Calculated properties

DFT-PBEsol run on AgAlO2 in I-42d, tetragonal, (1 1 0) facet, 10.5 Å film finished: calculated smallest direct gap = 1.121 eV
DFT-PBEsol run on La2I5 in P21/m, (010) surface, 8.6 Å film finished: electron affinity = 3.32 eV
DFT-HSE06 run on ordered KHgAs0.5Sb0.5 in P3m1, trigonal, (11-20) facet, 9.3 Å film finished: electron affinity = 2.82 eV
MACE-MPA-0 (machine-learned potential) run on YGa3Al2 in P-3m1, trigonal finished: volume = 19.1 Å³ per atom
WC run on Ba2Sr2N2FBr in P2/m, monoclinic (remark: doubtful: it includes the strain energy of another functional's geometry) finished: energy of mixing from Ba4N2FBr and Sr4N2FBr in the R-3m structure = 29.00 meV/atom
DFT (LDA) run on CuGe in P63/mmc, neutral Ge vacancy, 32-atom cell finished: density of states within about 0.4 eV of the Fermi level = 0.335 states/eV per atom
DFT-HSE06 run on NaCl-type KBr, (0 0 1) facet, 13.1 Å film finished: electron affinity = 1.31 eV [lab value: KBr (Fm-3m): electron affinity 0.9 eV (published photoelectric threshold minus luminescence-excitation gap)]
DFT-r2SCAN run on Cs2N3Br in P4/mbm, tetragonal, neutral vacancy on the nitrogen sublattice (2-fold site), 24-atom cell finished: mean outward shift of the defect site's first shell of neighbours = -0.590 Å, largest shift of a host atom = 0.590 Å
DFT-r2SCAN run on Pd4Au3Sn2 in C2/m, (010) surface, 6.2 Å film finished: mean distance to the nearest neighbour = 2.735 Å, distance between the film's outermost nuclei = 4.280 Å, shortest distance between two atoms = 2.676 Å
DFT-HSE06 run on ordered Cd0.25Mg0.625Zn0.125Te in Amm2, orthorhombic finished: mean electron mass = 0.16 electron masses
DFT-HSE06 run on InMnGaF6 in P312, trigonal finished: volume = 17.1 Å³ per atom
DFT-r2SCAN run on ScCu9Ga2 in R-3m, rhombohedral, indium substitutional on gallium, 1 in 8 finished: substitution energy = -0.19 eV